Calculated properties

## SiO2 (Pna21), (100) surface, 12.7 Å film
PBE+D3(BJ) results
calculated band gap: 2.4 eV
experiment: bulk SiO2 (phase not stated): band gap 9.0 eV (300 K)

## chalcopyrite CdGeAs2(110) (I-42d, No. 122), thickness t = 16.8 Å
r²SCAN results
calculated band gap: 0.8 eV
experiment: bulk CdGeAs2 (I-42d): band gap 0.53 eV (0 K)

## xenotime YPO4 (I41/amd), (110) surface, 12.2 Å film
r2SCAN+rVV10 results
calculated band gap: 5.4 eV
experiment: bulk YPO4 (I41/amd): optical gap 8.55 eV (powder, 7 K, exciton peak in VUV luminescence excitation spectrum)

## ordered InSe0.5S0.5 (R3m, No. 160), two-dimensional structure, 1L nanosheet
HSE06@PBE results
calculated band gap: 2.5 eV

## chalcopyrite-type ZnGeP2(110), thickness t = 7.7 Å
GGA-PBE results
calculated band gap: 0.7 eV
experiment: bulk ZnGeP2 (chalcopyrite, I-42d): band gap 2.2 eV (0 K, direct)

## ZrPI (P3m1, No. 156)
PBE+D3(BJ) results
calculated band gap: 1.4 eV

## Sn2PtS4Se2 (C2/m, No. 12), two-dimensional structure, 1L nanosheet
PBE+D3(BJ) results
calculated band gap: 1.4 eV

## AlN (F-43m)
GGA-PBE results
calculated band gap: 3.3 eV
experiment: band gap 5.34 eV (zinc blende, indirect)